Computed values

We ran DFT (PBE) on rhombohedral Pb₃CdS₄ [R3̄m, no. 166] and found that its theoretical band gap is 0.72 eV.
We ran PBE0 on monoclinic BaSrTi₂O₆ [Cm, no. 8] and found that its theoretical band gap is 4.29 eV. Experimentally, Ba0.5Sr0.5TiO3 (alloy, Pm-3m) has an optical gap of 3.05 eV (film, spin-coated at 5500 rpm on Si, annealed at 850 C, Tauc plot from reflectance).
We ran DFT (PBEsol) on Cu2O [Pn-3m] (+2.25% shear strain between [001] and [110]) and found that its theoretical band gap is 0.57 eV. Measurements on unstrained Cu2O (Pn-3m) find a band gap of 2.2 eV (0 K).
We ran DFT (PBEsol) on matlockite (PbFCl) [P4/nmm] and found that its theoretical band gap is 3.28 eV. Experiment gives it a band gap of 5.2 eV (single crystal, reflection spectroscopy).
When trigonal InGaN₂ [P3m1, no. 156] (-1% uniaxial strain along [11-20]) is calculated with LAK, the theoretical band gap is 0.99 eV. Measurements on In0.5Ga0.5N (alloy, wurtzite, P63mc) find a band gap of 1.75 eV (film, 295 K, optical absorption).
We ran PBE+D3(BJ) on trigonal Cu₂Ga₂SSe₃ [P3m1, no. 156] and found that its theoretical band gap is 0.00 eV. Measurements on CuGaS0.5Se1.5 (alloy, I-42d) find a band gap of 1.87 eV (experimental value quoted from Samanta).
We ran PBE0 on monoclinic ZnCd₂Hg₃S₃Te₃ [Cm, no. 8] (-1% biaxial strain in the (001) plane) and found that its theoretical band gap is 0.78 eV.
When rhombohedral ScBi₂GaO₆ [R3, no. 146] (-1.5% uniaxial strain along [0001]) is calculated with DFT (PBEsol), the theoretical band gap is 2.95 eV.
We ran optB88-vdW on Pb11Bi [Pmm2] (+1.6% uniaxial strain along [001]) and found that its theoretical band gap is 0.00 eV.
When monoclinic LuCN [C2/m, no. 12] is calculated with DFT (LDA), the theoretical band gap is 0.79 eV.
We ran DFT (PBEsol) on orthorhombic ZrAg₅Sn₂ [Pmm2, no. 25] (+1% biaxial strain in the (100) plane) and found that its theoretical band gap is 0.00 eV.
When tetragonal KAlTe₂ [I4/mcm, no. 140] is calculated with GW (G₀W₀@PBE), the theoretical band gap is 2.71 eV.